Calculations on the (110) surface of zinc selenide (ZnSe) (10.0 Å thick film) with TPSS (remark: doubtful: it includes the strain energy of another functional's geometry) yield a surface energy of 0.3 J/m². In the lab, it shows a surface energy of 0.6 J/m² ((110) face, fracture energy, fracture experiments).
Calculations on a two-dimensional structure of P-gold(I) bromide (1-layer slab) with PBE0@PBE yield an electron affinity of 2.6 eV.
Calculations on the (112̄0) surface of CuPt-ordered In₀.₅Ga₀.₅P (4.0 Å thick film) with rSCAN yield an ionization potential of 5.8 eV.
Calculations on Ge2COS (Cc) with MACE-MPA-0 (machine-learned potential) yield a volume of 18 Å³ per atom.
With SevenNet-l3i5+D3(BJ) (machine-learned potential), we obtain for the (001) surface of AgAsO₂ (C2) (6.3 Å thick film) a surface energy of 0.5 J/m².
Calculations on a neutral cadmium vacancy (site 5 of 5) in Mg₃Cd₅Se₂Te₆ (R3m) (48-atom cell, chemical potentials of the pure elements) with PET-OMat-S (machine-learned potential) yield a formation energy of 2.9 eV.
Calculations on the (112̄0) surface of TiWC (P3m1) (7.5 Å thick film) with PBE yield a mean distance to the nearest neighbour of 2.067 Å, a distance between the film's outermost nuclei of 6.026 Å and a shortest distance between two atoms of 2.009 Å.
With HSE06@PBE, we obtain for the (010) surface of CdHgZnS3 (Cm) (6.1 Å film) a calculated smallest direct gap of 2.487 eV.
With PBEsol, we obtain for Pt₃NiSiGe₃ (Pm) a lattice constant a of 5.555 Å, a lattice constant b of 3.614 Å, a lattice constant c of 6.031 Å and a β of the conventional cell of 90.21 °.
With PBE, we obtain for As substituting for Ge in CdCuGe (Ima2) (1 in 8) a density of states within about 0.4 eV of the Fermi level of 0.341 states/eV per atom.
Calculations on a two-dimensional structure of magnesium indium selenide (MgIn₂Se₄) (R3̄m) (1-layer slab) with PBE+D3(BJ) yield a cleavage energy of 0.3 J/m².
Calculations on a two-dimensional structure of bismuth telluride (Bi₂Te₃) (R3̄m) (3-layer stack) with r²SCAN+rVV10 yield a mean electron effective mass of 0.10 electron masses.
Calculations on the (001) surface of Al2Cu (P2/m) (13.1 Å film) with PBEsol yield a mean distance to the nearest neighbour of 2.604 Å, a distance between the film's outermost nuclei of 11.14 Å and a shortest distance between two atoms of 2.567 Å.
Calculations on a neutral germanium vacancy (site 1 of 2) in ordered Si₀.₅Ge₂.₅N₄ (I4̄) (28 atoms per supercell) with PBEsol yield a mean outward shift of the defect site's first shell of neighbours of 0.015 Å and a largest shift of a host atom of 0.136 Å.
Calculations on the (100) surface of ordered Hf₀.₅Zr₀.₅O₂ (Pmmn) (3.6 Å thick film) with PBEsol yield a mean distance to the nearest neighbour of 1.980 Å, a distance between the film's outermost nuclei of 1.911 Å and a shortest distance between two atoms of 1.975 Å.
Calculations on Cs₂CdHgCl₆ (Fm3̄m) with PBE (remark: doubtful) yield a hole mass (harmonic mean over directions) of 0.579 m_e.
With PBE, we obtain for LaRu₂P₂ (I4/mmm) a lattice constant a of 4.045 Å and a lattice constant c of 10.87 Å. Experiment gives LaRu2P2 (I4/mmm) a = 4.025, c = 10.662 Å (ThCr2Si2-type tetragonal, powder X-ray diffraction).
Calculations on ScAlN2 (P4/mmm) with PBEsol yield a volume of 10 Å³ per atom.
With LDA, we obtain for the (0001) surface of rhombohedral bismuth (15.3 Å thick film) a mean distance to the nearest neighbour of 3.051 Å, a distance between the film's outermost nuclei of 13.21 Å and a shortest distance between two atoms of 3.050 Å.
Calculations on the (112̄0) surface of ordered Cd₀.₅Zn₀.₅S (P3m1) (5.9 Å thick film) with PBEsol yield a mean distance to the nearest neighbour of 2.346 Å, a distance between the film's outermost nuclei of 4.519 Å and a shortest distance between two atoms of 2.242 Å.
Calculations on a neutral copper self-interstitial in AuCuO (Cmme) (24 atoms per supercell) with PBE (remark: doubtful) yield a net spin moment of the cell of 0.019 μB and a largest spin moment on one atom of 0.002 μB.
With PBE, we obtain for tin-site gold in a sheet of SnMgTiTe₄ (site fraction 1/4) a substitution energy of 0.7 eV.
Calculations on Li4SiGeO6 (Cm) with r2SCAN (remark: doubtful: it includes the strain energy of another functional's geometry) yield a formation energy of -2.4 eV per atom.
With AM05, we obtain for AuAg₉In₂ (P4/mmm) a density of states within about 0.4 eV of the Fermi level of 0.291 states/eV per atom.
With PBEsol, we obtain for a two-dimensional structure of TaMoTe₄ a work function of 5.0 eV.
Calculations on BaTaO₃ (Pm3̄m) with HSE06 yield a calculated band gap of 0.0 eV.
With optB88-vdW, we obtain for the (101̄0) surface of AuCuSn₂ (P3̄m1) (3.7 Å thick film) a work function of 4.3 eV.
Calculations on a neutral iron self-interstitial in iron (Fe) (Fm3̄m) (27 atoms per supercell) with PBEsol (remark: doubtful) yield a largest shift of a host atom of 0.923 Å.
With LDA, we obtain for a neutral germanium vacancy (site 5 of 6) in ordered Sn₀.₂₅Ge₀.₇₅ (P3m1) (Ge-rich environment, 32 atoms per supercell) (remark: doubtful: a label or description may not fit the structure that was computed) a formation energy of 1.7 eV.
Calculations on tungsten-site tin (site 2 of 2) in ordered W₀.₅Mo₀.₅N (P3m1) (25% Sn substitution) with LDA yield a mean distance from the doped site to its 6 nearest neighbours of 2.636 Å and a change in volume per atom of 6.549 %.
With PBE, we obtain for NiPt (C2/m) a net magnetic moment of 0.6 μB per atom. In the lab, NiPt (disordered, Fm-3m) shows a saturation moment per atom of 0.25 μB (disordered, vibrating sample magnetometer).
Calculations on the (010) surface of Cd2Hg3ZnTe6 (Cm) (6.7 Å film) with r2SCAN (remark: doubtful: it includes the strain energy of another functional's geometry) yield a surface energy of 0.2 J/m².